compound & space group & system & method & remark & electron affinity [eV] & lab value \\
\hline
HfO2 & P42/nmc & (100) surface, 5.3 Å film & PBE0@PBE & - & 1.28 & HfO2 (phase not stated): electron affinity 2.7 eV \\
BiSbI6 & P312 & sheet, 2 layers & PBE0@PBE & - & 3.48 & - \\
O$_5$Ta$_2$(010) slab & Pmmn & film thickness 13.1 Å & revPBE & - & 4.32 & O5Ta2 (phase not stated): electron affinity 3.3 eV \\
cubic HgTe(110) slab & F-43m & film thickness 4.7 Å & DFT (PBE) & - & 3.80 & HgTe (F-43m): electron affinity 5.5 eV \\
In3AsSb2 & Imm2 & (010) surface, 13.5 Å film & DFT (r2SCAN) & - & 4.22 & - \\
P-AuBr & - & ultrathin sheet, 1-layer & revTPSS & - & 3.19 & - \\
Al$_2$As$_2$Ga$_3$P$_3$(11-20) slab & R3m & film thickness 5.8 Å & DFT (PBE) & - & 5.12 & - \\
brookite O$_2$Ti(010) slab & - & film thickness 4.6 Å & DFT (PBEsol) & - & 4.65 & O2Ti (phase not stated): electron affinity 4.2 eV (approximate, solar cell photoanode) \\
hexagonal GaP(10-10) slab & - & film thickness 10.0 Å & DFT (PBEsol) & - & 3.89 & GaP (cubic, F-43m): electron affinity 4 eV \\
ClCsITl(110) slab & P4mm & film thickness 13.7 Å & DFT-LDA & - & 2.36 & - \\
LaOS(110) slab & Cmce & film thickness 8.0 Å & DFT (PBEsol) & - & 1.72 & - \\
Si$_2$Sn(100) slab & I-4m2 & H-capped slab of thickness 4.1 Å & SCAN & - & 3.47 & - \\
CsKS(110) slab & F-43m & film thickness 13.7 Å & HSE06@PBE & - & 1.31 & - \\
MoS$_2$Se$_2$W & Pm & ultrathin sheet, 2L & r²SCAN+D3(BJ) & - & 3.97 & - \\
Y2ScAlN4 & R3m & (11-20) surface, 4.9 Å film & DFT-LDA & - & 2.92 & - \\
OSSn$_2$ & - & ultrathin sheet & DFT (PBEsol) & doubtful & 3.71 & - \\
ScAlN2 & P3m1 & (11-20) surface, 6.7 Å film & DFT (PBE) & - & 2.17 & - \\
Al$_2$GaInSe$_6$ & Cm & ultrathin sheet, 2L & DFT-LDA & doubtful & 5.58 & - \\
BiSb$_3$SeTe$_5$ & - & ultrathin sheet & DFT-LDA & - & 4.53 & - \\
CaMg$_2$Sb$_2$(10-11) slab & P-3m1 & film thickness 7.1 Å & PBE+D3 & - & 3.72 & - \\
cubic F$_2$Sr(110) slab & - & film thickness 10.2 Å & DFT (PBE) & - & 0.94 & - \\
WSSe & P-3m1 & sheet, 1 layer & DFT-LDA & doubtful & 4.20 & - \\
ZrSe2 & P63/mmc & sheet, 2 layers & DFT (PBE) & - & 5.64 & ZrSe2 (P-3m1): electron affinity 5.02 eV ((001) face, photoemission threshold minus known band gap) \\
AlAs$_4$Ga$_3$(010) slab & Cm & film thickness 9.9 Å & DFT (r2SCAN) & - & 3.83 & - \\
Ge$_2$N$_2$O(010) slab & Cmc2$_1$ & film thickness 11.7 Å & DFT (PBE) & - & 4.90 & - \\
As$_2$CdGe & - & (110) surface slab, film thickness ~8 Å, plane indexed on the ordered lattice, Bi replacing the outermost As atoms & DFT (PBEsol) & - & 4.09 & - \\
Cs$_2$I$_6$Sn double perovskite(111) slab & - & film thickness 6.7 Å & HSE03 & - & 5.01 & - \\
Bi$_2$GeTe$_4$ & R-3m & ultrathin sheet, 1-layer & DFT-LDA & - & 4.38 & - \\
Ga2NP & R3m & (11-20) surface, 7.0 Å film & r²SCAN+rVV10 & - & 4.25 & - \\
ZrGeTe4 & Cmc21 & (110) surface, 3.8 Å film & DFT-LDA & - & 4.12 & - \\
Cu$_2$S$_3$Sn(010) slab & Cc & film thickness 17.1 Å & DFT (PBE) & - & 4.79 & - \\
4H-Ge & P63/mmc & (0001) surface, 13.3 Å film, hydrogen-capped & rev-vdW-DF2 & - & 4.47 & - \\